Simulation summary

r2SCAN+D4 predicts that FeBaF₄ (Cmc2₁, #36) has a lattice constant a of 4.299 Å, a lattice constant b of 14.785 Å and a lattice constant c of 5.663 Å. When it is measured, a = 4.24, b = 14.873, c = 5.834 Å (diffraction, on the paper's own axes).
revPBE+D3 predicts that AgVO₈I₂ (Pccn, #56) has an energy of formation of -0.76 eV/atom.
rev-vdW-DF2 gives B2 LaMg (Pm-3m) a lattice constant a of 3.936 Å. In the lab, it shows a = 3.965 Å (CsCl type, 298 K).
rev-vdW-DF2 gives alpha-BeCl₂ (Ibam, #72) a volume of 21.9 Å³/atom. Measurements on it find a volume of 22.58 Å³/atom (diffraction).
HSE06+D3 predicts that BaN₆ (P2₁/m, #11) has an electronic permittivity of 2.90.
HSE06 predicts that OsO₂ (P4₂/mnm, #136) has a calculated least direct gap of 0.53 eV.
PBE+D3 gives rocksalt CoO (remark: D3 may have made this false; the same as without the splitting, since it is a metal in PBE+D3) a highest phonon at Γ with LO-TO splitting of 315 cm⁻¹. As measured, CoO (Fm-3m) has a zone-centre LO phonon of 546 cm⁻¹.
PBE predicts that spinel Sn₃N₄ (Fd-3m, #227) has a volume of 13.6 Å³/atom.
r2SCAN predicts that PdH (Fm-3m) has a lattice constant a of 4.102 Å. Experimentally, it has a = 4.09 Å.
HSE06 gives pyrite-type RuO₂ an energy of formation of -0.96 eV/atom. Experiment gives RuO2 (P42/mnm) a formation enthalpy of -72.8 kcal/mol (298 K).
r2SCANh gives brucite MgO₂H₂ (P-3m1, #164) an electronic permittivity of 2.45. When it is measured, the electronic permittivity is 2.5 (brucite, single crystal, along c, square of measured refractive index).
LDA gives spinel Cr₂ZnS₄ a lattice constant a of 9.730 Å. Measurements on Cr2ZnS4 (Fd-3m) find a = 9.997 Å (kalininite, spinel, natural mineral with minor Cu, V and Sb).
PBEsol predicts that EuKSiS₄ (P2₁, #4) has a calculated band gap of 0.00 eV. Experiment gives it a band gap of 1.72 eV.
HSE06 predicts that cubic Mg₂Ge (geometry: r2SCAN) has a calculated band gap of 0.51 eV. When it is measured, the band gap is 0.74 eV (extrapolated to 0 K).
LAK gives DyAs (Fm-3m) an energy of formation of -1.63 eV/atom. In the lab, DyAs (Fm-3m) shows a formation enthalpy of -78.1 kcal/mol (NaCl structure).
HSE06+D3 predicts that Ni2Si (Pnma) has a lattice constant a of 4.945 Å, a lattice constant b of 3.611 Å and a lattice constant c of 6.866 Å. Experimentally, it has a = 5.007 Å (powder XRD at room temperature, on the paper's own axes).
r2SCAN0 predicts that MoNa₃O₄Cl (P4/nmm, #129) (geometry: r2SCAN) has a calculated least direct gap of 7.00 eV.
r2SCANh gives scheelite WCaO₄ (geometry: r2SCAN) a calculated least direct gap of 5.46 eV.
B3LYP predicts that K₃B₆O₁₀Cl (R3m, #160) has an energy of formation of -2.59 eV/atom.
AM05 predicts that Cs2CuCl4 (Pnma) has a lattice constant a of 9.986 Å, a lattice constant b of 7.735 Å and a lattice constant c of 12.423 Å. Measurements on it find a = 9.65, b = 7.48, c = 12.26 Å (orthorhombic, single crystal, 0.3 K, Pnma setting, diffraction, on the paper's own axes).
LAK predicts that orthorhombic AlGdO₃ has a bulk modulus of 200 GPa. Experimentally, it has a bulk modulus of 203 GPa (perovskite, adiabatic aggregate value).
r2SCAN predicts that NaI (Fm-3m) (on the r2SCAN+rVV10 structure) has an electronic permittivity of 3.21. Experiment gives it an electronic permittivity of 2.96.
B3LYP predicts that Al₂Ca₃Si₃O₁₂ garnet has a lattice constant a of 11.926 Å. In experiments on Al2Ca3Si3O12 (Ia-3d), a = 11.851 Å (grossular, synthetic end member).
G0W0@r2SCAN+U gives manganosite (MnO) (structure from r2SCAN with a Hubbard U correction) a calculated least direct gap of 3.65 eV.
PBEsol predicts that orthorhombic Nb₂Bi₂SrO₉ has an energy of formation of -2.36 eV/atom.
rev-vdW-DF2 gives hexagonal HfB₂ an energy of formation of -1.04 eV/atom. Experimentally, it has a formation enthalpy of -335.98 kJ/mol (AlB2 type, 298 K).
LDA gives B1 GdAs a net moment of 3.48 μB/atom.
HSEsol predicts that Heusler GaVMn₂ has an energy of formation of -0.36 eV/atom.
r2SCAN gives KBO2 (R-3c) a lattice constant a of 12.755 Å and a lattice constant c of 7.241 Å. Measurements on it find a = 12.77, c = 7.35 Å.
r2SCAN+rVV10 predicts that antifluorite Li₂Se (Fm-3m, #225) has a lattice constant a of 5.962 Å. As measured, it has a = 6.01 Å (cF12).
r2SCAN+D3 gives PbPt (P6₃/mmc, #194) a volume of 21.9 Å³/atom. In the lab, it shows a volume of 21.49 Å³/atom (diffraction).
HSE06 predicts that orthorhombic CoHoO₃ (structure from r2SCAN with a Hubbard U correction) (remark: 4f levels left out) has a calculated band gap of 3.18 eV.